Calculated properties

Formula	Space group	Case	Method	Remark	Result	expt.
Mn2GaAlGe2	P4mm	-1.6% biaxial strain in the (110) plane	DFT-PBE	doubtful: it includes the strain energy of another functional's geometry	elastic strain energy 20.70 meV atom⁻¹	-
TiZrSi₂	P2₁/m	biaxially strained by +2% in the (100) plane	SevenNet-0 (machine-learned potential)	-	cell volume per atom 17 Å^3/atom	-
Sn₅GeC₄	Imm2	-	DFT (LDA)	-	ΔHf 0.8 eV/atom	-
PtGe2	Pnnm	-	PET-MAD-S 1.6 (machine-learned potential)	-	cell volume per atom 18 Å^3/atom	volume 17.39 Å³/atom (diffraction)
Ni₈FeMn₇	Fmmm	-	revPBE	-	total magnetic moment per atom 2.2 Bohr magnetons per atom	-
beta-titanium trichloride	P6₃/mcm	same cell size and shape as ZrCl₃	PBE+D3(BJ)	-	total magnetic moment per atom 0.0 Bohr magnetons per atom	-
Sr2MgWO6	I4/m	at 5 GPa	DFT-PBE	-	minimum optical phonon frequency ω_min at the Γ point (imaginary modes negative) 23.51 cm-1; average high-frequency dielectric constant 4.371; polarization-averaged long-wavelength refractive index 2.091; ne − no 0.015	-
InAlPAs	Pmm2	-	HSE06@PBE	-	computed Eg^dir 1.822 eV	-
NaBiRu2O6	P4mm	-	DFT-PBE	-	density of states within about 0.2 eV of the Fermi energy 0.529 states/eV per atom	-
Sn₆S₃Se₂Te	P4/mmm	-	PET-MAD-S 1.6 (machine-learned potential)	-	ΔHf -0.4 eV/atom	-
B₃Sb₂As	Imm2	(001) plane strained biaxially by +1.5%, remaining dimensions unchanged	DFT (LDA)	-	average electron effective mass 0.29 m_e	-
dimanganese arsenide	P4/nmm	-	DFT-r2SCAN	-	total magnetic moment per atom 2.5 Bohr magnetons per atom	-
rutile niobium dioxide	-	-	DFT-PBE	-	cell volume per atom 12 Å^3/atom	NbO2 (I41/a): volume 11.72 Å³/atom (diffraction)
Ti5C2N3	C2/m	+0.5% biaxial strain in the (001) plane	DFT-PBEsol	-	cell volume per atom 10 Å^3/atom	-
Al₅CuNi₃Co	P4mm	-	DFT-PBEsol	-	total magnetic moment per atom 0.0 Bohr magnetons per atom	-
B₂NP	R3m	biaxially strained by -1.6% in the (0001) plane	DFT (LDA)	-	lattice strain perpendicular to the (0001) planes 0.465 %	-